Computed values

ilmenite-type MgGeO3 in R-3 was studied in MACE-MPA-0 (machine-learned potential), where its mean atomic volume equals 10.1 A^3/atom. As measured, it has a volume of 9.67 Å³/atom (diffraction).
Se<sub>3</sub>S in Im-3m was studied in DFT-LDA, where its mean atomic volume equals 19.9 A^3/atom.
ordered Al<sub>0.5</sub>Ga<sub>0.5</sub> in P4/mmm was studied in GGA-PBE, where its mean atomic volume equals 17.6 A^3/atom.
Within GGA-PBEsol, Au<sub>2</sub>AgSn in Fm-3m is found to have a mean atomic volume of 18.7 A^3/atom.
RuPt in P4/mmm was studied in GGA-PBEsol, where its mean atomic volume equals 14.1 A^3/atom.
Within GGA-PBEsol, ordered Si<sub>0.75</sub>Ge<sub>0.25</sub>C in P-43m is found to have a mean atomic volume of 10.7 A^3/atom.
AlInGa2As4 in Pm was studied in revPBE+D3(BJ), where its mean atomic volume equals 23.8 A^3/atom.
titanium monosilicide in Cmmm was studied in r²SCAN+rVV10, where its mean atomic volume equals 14.3 A^3/atom.
In<sub>4</sub>GaAlN<sub>6</sub> in Cm was studied in GFN1-xTB (tight binding), where its mean atomic volume equals 15.6 A^3/atom.
matlockite-type SrFBr in P4/nmm was studied in PET-MAD-S 1.6 (machine-learned potential), where its mean atomic volume equals 22.1 A^3/atom.
ordered Mg<sub>0.5</sub>Zn<sub>0.5</sub>O in P3m1 was studied in GGA-PBEsol, where its mean atomic volume equals 11.9 A^3/atom.
W<sub>3</sub>MoTe<sub>2</sub>Se<sub>6</sub> in Pm was studied in PBE+D3(BJ), where its mean atomic volume equals 21.6 A^3/atom.